crystal, symmetry, lab value, functional, volume [Å³/atom]
tetragonal AcOBr, "P4/nmm, No. 129", volume = 22.62 Å³/atom (diffraction), HSE, 23.5
WRu5, P-62m, -, GGA-PBEsol, 13.7
monoclinic La₂Ni₃Si₂, "C2/m, No. 12", "La2Ni3Si2 (P21/c): volume = 18.65 Å³/atom (293 K, diffraction)", GGA-PBEsol, 17.3
monoclinic Ba₃Ga₂Si₄, "C2/m, No. 12", -, r²SCAN, 26.1
monoclinic RbCdInI₄Br₂, "C2, No. 5", -, MACE-MPA-0+D3(BJ) (machine-learned potential), 40.5
orthorhombic Ir₂Ni, "Pnma, No. 62", -, PET-OMat-S (machine-learned potential), 13.4
TeSeO4, Ima2, TeSeO4 (P1): volume = 15.14 Å³/atom (diffraction), HSE, 16.1
monoclinic IrBiP, "P2₁/c, No. 14", -, GGA-PBEsol, 19.6
orthorhombic RbNaCdTeSe, "Ama2, No. 40", -, vdW-DF-cx, 32.9
orthorhombic HfZr₂Ni₃Ga₃, "Amm2, No. 38", -, r²SCAN, 15.4
tetragonal ScFe₄P₂, "P4₂/mnm, No. 136", -, GGA-PBEsol, 11.6
monoclinic In₅NP₂As₂, "Cm, No. 8", -, SevenNet-l3i5 (machine-learned potential), 24.9